## BaSrZr2O6 (R3m)
SevenNet-0 (machine-learned potential) results
remark: without LO-TO splitting
highest-frequency Γ mode without LO–TO splitting: 799 cm-1

## Ta₃Mn₈Mg (P3m1)
MACE-MPA-0 (machine-learned potential) results
remark: without LO-TO splitting
highest-frequency Γ mode without LO–TO splitting: 285 cm-1

## BaNi₂Ge₂O₈ (P-3)
PBE+U results
magnetization M: 0.00 μ_B/atom

## cadmium diphosphide (R3m)
rSCAN results
remark: doubtful: it includes the strain energy of another functional's geometry
formation energy from the elements: 0.12 eV/atom

## Li₆PO₅I (F-43m)
HSE06 results
computed band gap: 6.91 eV

## Pd5GaP (P4/mmm)
HSE06 results
K0: 179 GPa

## C₁₈H₁₂N₆NiS₄ (P-1), at 4 GPa
rVV10 results
remark: doubtful: the cell isn't fully relaxed
cell volume per atom: 10.6 A^3/atom
measured: C18H12N6NiS4 (P-1) at ambient pressure: volume = 12.39 Å³/atom (15 K, diffraction)

## K₂NiPbO₄ (P2/m), no spin
r²SCAN results
lattice parameter a: 5.449 Å
b-axis length: 3.456 Å
c-axis lattice parameter: 6.235 Å
ρ_calc: 6.013 g/cm3
mean NN distance: 2.187 Å

## AgHBr₂ (I4/mcm)
SG4 results
lowest q = 0 optical phonon frequency ν_opt (minus sign if imaginary): -30.48 cm-1
⟨ε∞⟩: 5.628
zero-frequency electronic refractive index (directional average): 2.372

## ZrRuCoAl (F-43m), on the lattice of ZrRuCoGa
r²SCAN results
D(E) averaged from about 0.2 eV below to about 0.2 eV above EF: 0.080 states/eV per atom
G_Hill: 107.7 GPa
Young's modulus E in the Hill approximation: 272.8 GPa
C11: 350.7 GPa
C12: 117.0 GPa
C44: 102.0 GPa

## Hf2CoIn (P4/mmm), spins ferromagnetic
PBEsol+SOC results
D(E) averaged from about 0.4 eV below to about 0.4 eV above EF: 0.935 states/eV per atom
max. atomic spin moment ms: 0.699 μ_B
largest absolute orbital contribution to an atom's magnetic moment: 0.024 μ_B

## Ge₂Bi₂Se₅, freestanding sheet, +0.5% biaxial strain in its plane
sX-LDA results
conduction band minimum below the vacuum level: 5.24 eV

## Pb₃Zn₄Te₇ (Cm)
HSE06 results
formation energy from the elements: -0.43 eV/atom

## cyanogen (Pbca), -1% biaxial strain in the (001) plane
HSE06+D3 results
cell volume per atom: 17.3 A^3/atom

## Li₂HgSnSSe₃ (Cm)
PET-OMAD-S (machine-learned potential) results
cell volume per atom: 24.8 A^3/atom

## Sr₃PbSn₂O₉ (P-3m1)
HSE06 results
lattice parameter a: 5.809 Å
c-axis lattice parameter: 7.126 Å
ρ_calc: 6.789 g/cm3
mean NN distance: 2.208 Å
shortest O–neighbor distance in the first coordination shell: 2.027 Å
largest O–ligand distance in the first coordination shell: 2.104 Å

## CsIBr (C2/m), C2/m order with 100% unlike pairs
HSE06 results
computed band gap: 2.93 eV

## Co₄Ni₃ (I4/mmm)
EAM (force field) results
lowest q = 0 optical phonon frequency ν_opt (minus sign if imaginary): 91.86 cm-1

## Ni₂PtAl₃ (P3m1), +1% biaxial strain in the (10-10) plane, other dimensions held
r²SCAN results
computed band gap: 0.00 eV

## Ca₃Ga (P4/mmm)
r²SCAN results
D(E) averaged from about 0.2 eV below to about 0.2 eV above EF: 0.739 states/eV per atom
mean magnitude of the group velocity on the Fermi surface: 4.545 10⁵ m/s
G_Hill: 17.37 GPa
Young's modulus E in the Hill approximation: 42.34 GPa
C11: 53.70 GPa
C12: 5.37 GPa

## FeB-type manganese monoboride
PBEsol results
cell volume per atom: 8.1 A^3/atom
measured: volume = 8.59 Å³/atom (300 K, diffraction)

## La₄PtSeS₂ (Imma), Imma order with 62% unlike pairs
MS0 results
remark: doubtful: it includes the strain energy of another functional's geometry
formation energy from the elements: -1.91 eV/atom

## ScAsO₃ (R3m)
PBEsol results
remark: without LO-TO splitting
highest-frequency Γ mode without LO–TO splitting: 733 cm-1

## C₇H₁₁NO₅ (P-1), +2% uniaxial strain along [010], other dimensions held
r²SCAN+D3(BJ) results
remark: doubtful
electron effective mass: 6.70 m_e

## dichromium boride (I4/mcm), -1% biaxial strain in the (001) plane
MS-PBEl results
D(E) averaged from about 0.2 eV below to about 0.2 eV above EF: 0.709 states/eV per atom
strain-induced change in total energy: 3.385 meV per atom
mean biaxial stress (tension positive): -5.853 GPa

## Ti3Cu (Pm-3m), +1% biaxial strain in the (110) plane
PBEsol results
remark: doubtful
mean biaxial stress (tension positive): 0.851 GPa

## Cr₃FeCo₄ (I4/mmm)
PBEsol results
remark: doubtful
transverse acoustic velocity vT in polycrystalline form: 4.111 km s⁻¹
elastic Debye temperature θD: 622.7 K

## ordered Mg₀.₂₅Zn₀.₇₅Se₀.₂₅Te₀.₇₅ (Amm2)
HSEsol results
computed band gap: 1.47 eV

## ordered Sr₀.₅Ca₀.₅Ti₂O₄ (Amm2)
MACE-MPA-0 (machine-learned potential) results
formation energy from the elements: -3.07 eV/atom

## ZrPdCuIn (P4/nmm)
r²SCAN results
D(E) averaged from about 0.4 eV below to about 0.4 eV above EF: 0.360 states/eV per atom

## KAlTe2 (P42/m), -1.5% biaxial strain in the (001) plane
HSE06 results
computed Eg (direct): 3.080 eV
harmonic average of the effective mass of holes over crystal directions: 0.906 m_e
strain-induced change in total energy: 0.836 meV per atom
mean biaxial stress (tension positive): -0.177 GPa

## C₆H₁₂S₂ (P-1), at 1 GPa
rVV10 results
cell volume per atom: 9.1 A^3/atom